Computed values

GGA-PBEsol run on Sn5GeSe6 (C2/m) finished: calculated band gap = 0.00 eV
HISS run on CuAuInAlTe4 (I-4), -0.8% biaxial strain in the (110) plane finished: calculated band gap = 1.16 eV
DD-RSH-CAM run on PbZn2O3 (Immm) finished: calculated band gap = 3.11 eV
HSE run on face-centered cubic silver, biaxial ε_∥ = +0.75%, (111) plane finished: calculated band gap = 0.00 eV [observed: unstrained Ag (Fm-3m): band gap 0 eV (a metal, no gap)]
HLE17 run on Hg4Zn2Se5Te (P3m1) finished: calculated band gap = 0.00 eV
optB86b-vdW run on C6H10N2O4 (Ibam), at a pressure of 6 GPa finished: calculated band gap = 1.39 eV
GGA-PBEsol run on IrCu2Al4 (Cmmm), at a pressure of 1.5 GPa finished: calculated band gap = 0.00 eV
HSE run on Pt3Ga2 (P-3m1) finished: calculated band gap = 0.00 eV
PBEsol+DMFT run on Lu2WMo (P4mm) finished: calculated band gap = 0.00 eV
HSE03 run on Ta4NbSe10 (Cm) finished: calculated band gap = 0.00 eV
HSEsol run on Hf2SnV2Se10 (P-3m1) finished: calculated band gap = 0.00 eV
HSE run on In4AlP3Sb2 (Imm2), at the lattice parameters of Ga4AlP3Sb2 finished: calculated band gap = 1.04 eV
PBEsol+DMFT run on Fe2Au6Ni (C2/m) finished: calculated band gap = 0.00 eV
GW (G0W0@r²SCAN) run on Pb2ZrSnO6 (Pmm2), biaxial ε_∥ = +1%, (001) plane (remark: doubtful: the step to a band edge, which was taken from another method's bands, may not hold here) finished: calculated band gap = 3.47 eV
GGA-PBEsol run on Cu2HgSnS4 (I-42m), -2% biaxial strain in the (001) plane finished: calculated band gap = 0.00 eV [observed: unstrained Cu2HgSnS4 (I-42m): band gap 0.83 eV (powder, UV/Vis/NIR diffuse reflectance)]
HISS run on C3H3BrN2O3 (P21/m), +1% biaxial strain in the (001) plane, other dimensions held finished: calculated band gap = 4.73 eV